Simulation summary

[r2SCAN] wurtzite-stannite Cu2MgSiSe4: atomic volume = 21.9 Å3/atom; vs lab value: volume 21.98 Å³/atom (293 K, diffraction)
[r2SCAN] Rh2TaGa (Fm-3m), (111) surface: surface energy = 1.62 J/m²
[PBEsol] intermetallic KAu2Cd4 (P4_2/mnm): net spin moment = 0.00 μB per atom
[r2SCAN] calcium ruthenium trioxide(010) surface (Pnma): surface energy = 1.41 J/m²
[r2SCAN] intermetallic LaZnTl (P6_3/mmc): bulk modulus B = 59 GPa
[r2SCAN] YSbO4 (P21/c), no spin: formation energy = -2.63 eV atom⁻¹
[r2SCAN] lutetium sesquitelluride (Fddd): formation energy = -1.56 eV atom⁻¹
[BEEF-vdW] W3Si4 (tungsten silicide) (I4/mmm), compare: elements: E_f (BEEF-vdW) = -0.280 eV atom⁻¹, BEEF-vdW ensemble spread in E_form = 0.235 eV atom⁻¹